First-principles data

crystal  space group  case  lab value  theory  remark  result
SiO2 (silica)  P6322  [11-20]–[1-100] shear strain: +3.38%  -  DFT-r2SCAN  -  strain-induced change in total energy 1.131 meV/atom; shear component of the stress tensor 1.095 GPa
Ta2IrCo3  R-3m  -  -  HISS  doubtful: the cells may be in different spin or electronic states, so their differences needn't come from the stated change  volume per atom 14.2 Å^3/atom
BaSr3Ca2O6  C2/m  -  -  DFT-HSE06  doubtful: it includes the strain energy of another functional's geometry  formation energy referenced to the P4/mmm phases of SrCaO2 and BaSrO2 3.524 meV/atom
RhAsTe  P213  -  -  DFT-r2SCAN  -  ν_H 0.232; isotropic aggregate V_P 5.329 km/s; speed of sound (shear waves, polycrystal) 3.149 km/s; Debye temperature (elastic) 383.4 K
Pt2NiGa  P4/mmm  [001]–[100] shear strain: +6.75%  -  LDA (VWN)  -  near-Fermi-level density of states (DOS, window half-width ≈ 0.2 eV) 0.930 states/eV per atom; average electron speed at the Fermi level 2.731 10⁵ m/s; largest single-site spin moment (m_max) 0.000 μB
CrCo2GaC  P4/mmm  -  -  DFT-r2SCAN  -  near-Fermi-level density of states (DOS, window half-width ≈ 0.4 eV) 0.559 states/eV per atom; spin polarisation near the Fermi level -30.59 %; largest single-site spin moment (m_max) 1.723 μB
Mg3Pb3Se5Te  P3m1  -  -  DFT-r2SCAN  -  theoretical band gap E_g 1.19 eV
Sc6AlGaSi4  C2/m  -  -  optB86b-vdW  doubtful: it includes the strain energy of another functional's geometry  formation energy referenced to the Immm phases of Sc3AlSi2 and Sc3GaSi2 -0.054 meV/atom
chalcopyrite magnesium germanium phosphide  -  -  MgGeP2 (sphalerite, F-43m): density 2.92 g/cm³ (298 K, X-ray)  DFT-r2SCAN  -  mass density 3.000 g/cm^3; average distance from each atom to its closest neighbor 2.382 Å; unit cell dimension a 5.757 Å; cell length c 10.62 Å; average distance from the Mg site to its 4 nearest neighbors 2.536 Å
W2Ag2CuAl3  P4mm  -  -  DFT-PBEsol  without LO-TO splitting  maximum zone-center phonon frequency (no LO-TO splitting) 367 cm⁻¹
La2Fe2Al2C  C2/m  under biaxial strain of -0.8% in the (001) plane  -  DFT-PBEsol  without LO-TO splitting  maximum zone-center phonon frequency (no LO-TO splitting) 842 cm⁻¹
K3Cu3P2  R-3m  -  -  DFT-PBEsol  -  theoretical band gap E_g 1.21 eV
Sr2AuP  R3m  -  -  BLYP  -  volume per atom 33.5 Å^3/atom
LiAgAl2Se3Te  P1  -  -  PBEsol+D3(BJ)  -  hole effective mass (harmonic mean over directions) 1.476 m_e
NaRb2TlF6  R-3  -  -  DD-PBE0  -  theoretical minimum vertical band gap 8.768 eV
AgAlS2 (silver aluminum sulfide)  P3m1  under biaxial strain of +1% in the (10-10) plane  unstrained AgAlS2 (I-42d): band gap 3.13 eV (single crystal, room-temperature gap)  SCAN+rVV10  -  theoretical minimum vertical band gap 2.244 eV